DFT results

## TaPt2Ag (I4/mmm)
PBEsol results
elastic modulus C13: 203.3 GPa
elastic modulus C33: 384.7 GPa
elastic modulus C44: 124.0 GPa
Drude ħω_p (rms average over x, y and z): 3.143 eV
ω_p (basal plane): 3.106 eV
intraband plasma energy for polarisation parallel to the c axis: 3.217 eV

## In1 Rh1 Ti4 (P4/mmm)
HSE06 results
remark: doubtful: it relaxed to a cell whose proportions differ from the given one's by over 8%
formation energy: -0.48 eV atom⁻¹

## Al1 Cd4 Zn2 (I4/mmm), using the Au4Zn2Al cell parameters
HSE06 results
calculated band-gap energy: 0.00 eV

## Ga (gallium) (R-3m), at 3 GPa
MS-PBEl results
electronic density of states near the Fermi level (within about 0.4 eV): 0.251 states/eV per atom

## Ag2 Ga1 Ge1 Sr1 (Imm2)
optB88-vdW results
remark: doubtful: it includes the strain energy of another functional's geometry
formation energy: -0.31 eV atom⁻¹

## hexagonal MnCoGe
PBEsol results
V/N: 11.7 Å³ per atom

## Ir1 Nb1 Ta1 Ti1 (F-43m)
HSE06 results
K_0: 228 GPa

## Li3 Nb1 Se2 Te2 (Cmm2)
HSE06 results
formation energy: -0.98 eV atom⁻¹

## Cd3HgSb4As2P2 (Cm)
MACE-MPA-0 (machine-learned potential) results
V/N: 26.8 Å³ per atom

## ordered Cd0.5Hg0.25Zn0.25S (Amm2)
PBEsol0 results
calculated band-gap energy: 2.28 eV

## Cs3In2I5 (C2/m)
PET-MAD-S 1.6 (machine-learned potential) results
V/N: 50.9 Å³ per atom

## Ag1 C1 N1 O1 (Cmcm), (010)-plane biaxial strain: +1.6%, cell clamped out of plane
HSE06+D3 results
remark: doubtful: it relaxed to a cell whose proportions differ from the given one's by over 8%
calculated band-gap energy: 3.56 eV
experimental value: unstrained Ag1 C1 N1 O1 (Cmcm): optical gap 4.0 eV (optical)

## Cu1 Li1 S1 (Cmcm)
PBEsol results
V/N: 14.3 Å³ per atom

## Ga1 Rh1 Sr1 (P4/nmm), (001) plane strained biaxially by -1.5%
LDA results
V/N: 21.9 Å³ per atom

## In3Al3N5Sb (Cm)
r2SCAN results
electronic density of states near the Fermi level (within about 0.4 eV): 0.100 states/eV per atom

## Ag1 Au1 (Pmmn)
PBEsol results
calculated band-gap energy: 0.00 eV

## B2 VRu, (110) plane strained biaxially by +1.5%
r2SCAN results
electronic density of states near the Fermi level (within about 0.2 eV): 1.586 states/eV per atom
average electron speed at the Fermi level: 3.056 10⁵ m/s
E(ε) − E(0): 7.163 meV per atom
average in-plane stress (tensile positive): 5.514 GPa

## ordered Ta4Al0.5Ga0.5Ge (P422), (001) plane strained biaxially by -1.2%
PET-OMAD-S (machine-learned potential) results
E(ε) − E(0): 4.800 meV per atom
average in-plane stress (tensile positive): -3.916 GPa

## Ge1 O7 Si1 Y2 (P2_1/m)
HSE06 results
remark: doubtful: it includes the strain energy of another functional's geometry
mixing enthalpy with respect to P21/m Y2Si2O7 and P21/m Y2Ge2O7: 0.353 meV per atom

## C1 Mg2 Sc6 (Fm-3m)
PBEsol results
calculated band-gap energy: 0.00 eV

## SrPb5Se6 (C2/m)
PBEsol results
V/N: 28.7 Å³ per atom

## Pb3 Se4 Sn1 (Cmmm)
PBEsol results
remark: without LO-TO splitting
highest optical phonon frequency at Γ: 148 cm^-1

## BeZnS2 (Pmn21)
r2SCAN results
calculated smallest direct gap: 3.309 eV

## Ca1 O5 Pb1 Zr1 (P-1), +1.2% uniaxial strain parallel to [100]
r2SCAN+rVV10 results
calculated band-gap energy: 1.98 eV

## As1 Cd2 I1 (I-42d)
vdW-DF3-opt2 results
V/N: 34.1 Å³ per atom

## Br3 Cl2 In4 Tl1 (C2/m)
PBEsol results
formation energy: -0.75 eV atom⁻¹

## B2Se3 (Cmc21)
PBEsol results
V/N: 16.8 Å³ per atom

## As2Se3 (P-3m1), +2.4% biaxial strain in the (0001) plane
LDA results
calculated smallest direct gap: 0.411 eV
experimental value: unstrained As2Se3 (phase not stated): smallest direct gap 2.2 eV (single crystal, optical absorption and photoconduction)

## ScAlGe (I4/mmm)
PBEsol results
electronic density of states near the Fermi level (within about 0.2 eV): 0.405 states/eV per atom
Hill-averaged shear modulus G_H: 48.42 GPa
E_VRH: 124.2 GPa
elastic modulus C11: 160.7 GPa
elastic modulus C12: 82.33 GPa
elastic modulus C13: 37.13 GPa

## ordered SnS1.5Se0.5 (Ima2), (001)-plane biaxial strain: -3%, cell clamped out of plane
GLLB-SC results
calculated smallest direct gap: 1.384 eV

## CaCuO2 (P4/mmm), -2% uniaxial strain along [100]
PBEsol results
lowest zone-center optical phonon frequency (negative if imaginary): 90.35 cm^-1

## Ba2 Bi1 Li2 Sb1 (P-6m2)
SevenNet-l3i5 (machine-learned potential) results
remark: without LO-TO splitting
highest optical phonon frequency at Γ: 277 cm^-1